DFT results

* (10-11) La2CuAl6Si4 surface (space group R-3m, No. 166), 3.6 Å thick film: r²SCAN surface energy 1.16 J/m²
* (11-20) BaSrZn2SiSn surface (space group P3m1, No. 156), 8.9 Å thick film: GGA-PBEsol surface energy 0.82 J/m²
* Hf2ZrN2 (space group R3m), (11-20) surface, 6.4 Å film: HSE12s work function 3.51 eV
* W3Mo2 (space group Fmmm), (010) surface, 4.5 Å film: SevenNet-l3i5 (machine-learned potential) surface energy 2.97 J/m²
* (11-20) SrAu3 surface (space group R-3m, No. 166), 4.7 Å thick film: r2SCAN+SOC (remark: doubtful: it includes the strain energy of another functional's geometry) surface energy 0.81 J/m²
* La8Zn (space group I4/mmm, No. 139): MACE-MPA-0 (machine-learned potential) elastic constant C44 24.47 GPa, Poisson's ratio (Hill average) 0.249, longitudinal speed of sound in a polycrystal 2.748 km/s, transverse speed of sound in a polycrystal 1.588 km/s, elastic Debye temperature 162.4 K
* Sc4IrNi2 (space group R-3m, No. 166): HSE06 (remark: doubtful: it includes the strain energy of another functional's geometry) energy of formation -0.66 eV per atom
* CaLaRh4In2 (space group P-6m2, No. 187): GGA-PBEsol bulk modulus 80 GPa
* (11-20) Zr2AlC surface (space group R-3m, No. 166), 9.9 Å thick film: r2SCAN+SOC density of states within about 0.2 eV of the Fermi level 0.660 states/eV per atom
* CoNi3Cu2Al6 (space group P4mm, No. 99), Hg on the Al site (site 2 of 6), 8.33% Hg substitution: r²SCAN density of states within about 0.4 eV of the Fermi level 0.327 states/eV per atom, spin polarisation near the Fermi level 4.35 %, net spin moment of the cell 1.196 μB, largest spin moment on one atom 0.682 μB
* (110) Tl2S2Te surface (space group Cmc21, No. 36), 17.8 Å thick film: r²SCAN ionization potential 4.55 eV
* (010) RbHgF2Br surface (space group P21/m, No. 11), 7.3 Å thick film: HSE12s calculated band gap 4.28 eV
* La2NiN2 (space group I4/mmm, No. 139), O on the N site, substitution level 1/10: HSE06 (remark: doubtful: the average over energy may be far from the value at the Fermi level itself, and can even change the other way) density of states within about 0.4 eV of the Fermi level 0.118 states/eV per atom
* NbSn (space group Cmcm), (001) surface, 11.1 Å film: r2SCAN+SOC density of states within about 0.2 eV of the Fermi level 0.524 states/eV per atom
* LaPtSi2 (space group C2/c), Ge substituting for Si (3-fold site), 1 in 16: r²SCAN substitution energy -0.01 eV
* Mg3ZrAu2 (space group Pmc21): GGA-PBEsol density of states within about 0.4 eV of the Fermi level 0.514 states/eV per atom, shear modulus (Hill average) 27.48 GPa, Young's modulus (Hill average) 73.45 GPa, Poisson's ratio (Hill average) 0.336, longitudinal speed of sound in a polycrystal 3.690 km/s, transverse speed of sound in a polycrystal 1.832 km/s
* Sc2CuS (space group Cmcm), (110) surface, 10.5 Å film: r2SCAN+D3(BJ)-ATM surface energy 1.69 J/m²
* alpha-molybdenum(IV) telluride: rVV10 calculated widest gap near the Fermi level 0.679 eV, calculated gap between filled and empty levels 0.679 eV [measured: band gap = 0.86 eV (2H, 300 K, near-infrared transmission in diamond anvil cell)]
* Sr3Ca3As4P2 (space group P-62m, No. 189): r²SCAN lattice constant a 7.982 Å, lattice constant c 6.061 Å
* (110) IrCoGe2 surface (space group P4/mmm, No. 123), 4.1 Å thick film: PBEsol+SOC surface energy 1.07 J/m²
* MgZn3S2Se2 (space group P3m1, No. 156), Ag on the Zn site (site 4 of 6), substitution level 1/18: DD-RSH-CAM (remark: doubtful) net spin moment of the cell 0.000 μB, largest spin moment on one atom 0.000 μB
* K2MgH3F (space group Immm), (010) surface, 10.1 Å film: HISS calculated smallest direct gap 3.704 eV
* WPt9In2 (space group P4/mmm, No. 123), neutral vacancy on the In sublattice, 24-atom host supercell: GGA-PBEsol density of states within about 0.4 eV of the Fermi level 0.661 states/eV per atom
* Sc3RuCo2Sn3 (space group P-62m), (10-10) surface, 6.4 Å film: GGA-PBEsol surface energy 1.72 J/m²